First-principles data

Cs2SiN2 (Ibam) / DFT (r2SCAN) / volume: 23.4 Å³/atom
Sr2TiSnO6 (Fm-3m) / r2SCANh / volume: 12.5 Å³/atom
Mn2SeS (Pmmn) / r2SCAN+rVV10 / volume: 18.1 Å³/atom
GeI4 (I-43m) / rev-vdW-DF2 / volume: 49.0 Å³/atom; vs measured: GeI4 (Pa-3): volume 42.02 Å³/atom (diffraction)
NaP2N3F2 (Cm) / hybrid DFT (HSE06) / volume: 14.4 Å³/atom
Ba5Sb3H (P63/mcm) / DFT (PBE) / volume: 37.5 Å³/atom
Heusler LiNi2Ge / DFT (PBE) / volume: 11.5 Å³/atom
Zr2VRe3 (P63/mmc) / DFT (r2SCAN) / volume: 17.1 Å³/atom